Calculated properties

formula  space group  method  result  measured
Cd2In2O5  No. 160  hybrid DFT (HSE06)  length of lattice vector a 3.543 Å; lattice constant c 36.61 Å; ρ 6.689 g cm⁻³; mean nearest-neighbour distance 2.160 Å  -
BaCu2Se2  Pnma  DFT (r2SCAN)  length of lattice vector a 9.587 Å; lattice parameter b 4.198 Å; lattice constant c 10.78 Å; ρ 6.464 g cm⁻³; mean nearest-neighbour distance 2.612 Å; minimum first-shell distance around Ba 3.204 Å  a = 9.575, b = 4.202, c = 10.755 Å (295 K, powder XRD, on the paper's own axes)